First-principles data

Compound; Space group; System; Theory; Result; measured
Y3O4Cl; Cmcm; V(O)^{0} (site 1 of 3), 32-atom supercell; HSE; "computed largest eigenvalue gap in the neighborhood of the Fermi level 3.680 eV; computed gap between the highest occupied and lowest unoccupied levels 1.716 eV"; -
ScNbO4; C2/m; -; r²SCAN+D3(BJ); computed E_gap 3.76 eV; ScNbO4 (monoclinic wolframite-type, P2/c): band gap = 4.8 eV (powder, UV-vis diffuse reflectance)
Mg3NbIr4; P4/mmm; -; HSE; density of states N(E) averaged over approximately EF ± 0.4 eV 0.214 states/eV per atom; -
TiMo3Se3Te5; P1; Sb(Se) (next to 1 Mo and 2 Ti), 1 of 6 replaced; HSEsol; density of states N(E) averaged over approximately EF ± 0.4 eV 0.302 states/eV per atom; -